Simulation summary

With HSE06, we obtain for Zn4S2SeTe (space group P-4m2) a volume of 23 Å³/atom.

With r2SCAN, we obtain for Pd2AuSn (space group Fm-3m) a lattice constant a of 6.465 Å, a density of 12.99 g/cm³, a mean distance to the nearest neighbour of 2.800 Å and a mean distance from Au to its 8 nearest neighbours of 2.800 Å.

With r2SCAN, we obtain for Hg2Ge2SeS (space group Pmm2) (1 + 1 superlattice) (remark: doubtful: it relaxed to a cell whose proportions differ from the given one's by over 8%) a formation energy of -0.1 eV/atom.

Calculations on L12 Ir3Zr with revTPSS yield a density of states within about 0.4 eV of the Fermi level of 0.729 states/eV per atom.

Calculations on VRh3 (space group Pm-3m) with PBEsol yield a density of states within about 0.4 eV of the Fermi level of 0.740 states/eV per atom.

With LDA, we obtain for Ni2Co2ZrMg (space group Imm2) (1/1 SL) a density of states within about 0.4 eV of the Fermi level of 1.038 states/eV per atom, a spin polarisation near the Fermi level of -21.58 % and a largest spin moment on one atom of 0.523 μB.

With HISS, we obtain for Ta3Ti3WIr5 (space group Cmm2) (1 + 1 superlattice) a calculated band gap of 0.0 eV.

Calculations on Au2Ga (space group I4/mmm) with TM yield a calculated band gap of 0.0 eV.

Calculations on tetragonal GeP (space group I4mm) with PET-OMat-S (machine-learned potential) yield a volume of 18 Å³/atom. Measurements on GeP (C2/m) find a volume of 20.75 Å³/atom (90 K, diffraction).

Calculations on GaLiCo4Ge2 (space group P4/nmm) (2/2 SL) with PBEsol+SOC yield a density of states within about 0.4 eV of the Fermi level of 0.571 states/eV per atom, a largest spin moment on one atom of 0.372 μB and a largest orbital moment on one atom, in size of 0.021 μB.

Calculations on La3LuO (space group Pm-3m) with r2SCAN yield a volume of 28 Å³/atom.

Calculations on ordered Ta0.5Nb0.5N (space group Pmm2) (2/2 SL) with PBEsol yield a volume of 11 Å³/atom.

Calculations on Cr2V (space group Fd-3m) with AM05 yield a calculated band gap of 0.0 eV.

With r2SCAN, we obtain for A15 PtMo3 a formation energy of -0.1 eV/atom.

Calculations on Ag2BaSbAs (space group I4mm) (1/1 SL) with HSE12s yield a density of states within about 0.4 eV of the Fermi level of 0.280 states/eV per atom.

Calculations on ordered Sn0.5Si0.5O2 (space group I-4m2) with r2SCAN yield a volume of 11 Å³/atom.

With r2SCAN+D3(BJ), we obtain for 4Hb-TaS2 (space group P63/mmc) a density of states within about 0.4 eV of the Fermi level of 0.506 states/eV per atom.

With PET-OMat-S (machine-learned potential), we obtain for Co2Mn2TiZr (space group Imm2) (1/1 SL) a shear modulus (Hill average) of 53.55 GPa, a Young's modulus (Hill average) of 142.4 GPa, a highest zone-centre vibration of the computed cell of 334.2 cm⁻¹, a Poisson's ratio (Hill average) of 0.329, a longitudinal speed of sound in a polycrystal of 5.271 km/s and a transverse speed of sound in a polycrystal of 2.660 km/s.

With TM, we obtain for HfZrB (space group P2/m) (1 + 1 superlattice) (remark: doubtful: it includes the strain energy of another functional's geometry) a formation energy of -0.5 eV/atom.

With PBEsol, we obtain for GaHf4Ge (space group P4/nbm) (1/1 SL) a formation energy of -0.6 eV/atom.

Calculations on Co4ZrMg (space group F-43m) with HLE17 yield a density of states within about 0.4 eV of the Fermi level of 0.821 states/eV per atom, a spin polarisation near the Fermi level of -54.69 % and a largest spin moment on one atom of 1.278 μB.

With PBEsol, we obtain for TiZrHf2C2Si2 (space group P1) (2/2 SL) a density of states within about 0.4 eV of the Fermi level of 0.374 states/eV per atom.

Calculations on CoMg2Ba (space group Cmcm) with optB86b-vdW (remark: doubtful: it includes the strain energy of another functional's geometry) yield a formation energy of 0.1 eV/atom.

With HSE06, we obtain for Sc3Ru2Fe (space group Cmmm) a density of states within about 0.4 eV of the Fermi level of 0.370 states/eV per atom, a spin polarisation near the Fermi level of -10.35 % and a largest spin moment on one atom of 2.969 μB.

With PBEsol, we obtain for Sc2AgCuS4 (space group P2221) (2/2 SL) a median energy of the optical transitions of 3.914 eV.

Calculations on ReSSe (space group F-43m) with PBEsol yield a volume of 19 Å³/atom.

With r2SCAN, we obtain for PtMoSi (space group Pnma) a formation energy of -0.5 eV/atom.

With PBEsol, we obtain for AuCuAgI2Br2 (space group P-4) (2/2 SL) a volume of 29 Å³/atom.

With PBEsol, we obtain for Nb2KRbO6 (space group Amm2) (2/2 SL) a formation energy of -2.6 eV/atom.

Calculations on GaBaSb (space group P3m1) with SevenNet-0+D3(BJ) (machine-learned potential) (remark: doubtful: it relaxed to a cell whose proportions differ from the given one's by over 8%) yield a shear modulus (Hill average) of 8.20 GPa, a Young's modulus (Hill average) of 22.78 GPa, an elastic constant C11 of 47.96 GPa, an elastic constant C12 of 33.42 GPa, an elastic constant C13 of 28.80 GPa and an elastic constant C33 of 35.59 GPa.

With MACE-MPA-0+D3(BJ) (machine-learned potential), we obtain for ordered Sn0.5Ge0.5Se2 (space group P2221) (2/2 SL) a volume of 28 Å³/atom.

Calculations on InHg2LiSe2S2 (space group P-4) (2/2 SL) with PBEsol yield a volume of 26 Å³/atom.